LiSnP (P6_3mc, No. 186), lattice parameters set to LiZnP values; revTPSS; electronic DOS in a window of about ±0.2 eV centered on the Fermi energy: 0.296 states/eV per atom
barium metaniobate (C2/m, No. 12); hybrid DFT (HSE06); theoretical direct band gap: 5.214 eV [experiment: BaNb2O6 (C2221): band gap = 3.77 eV (powder, diffuse reflectance)]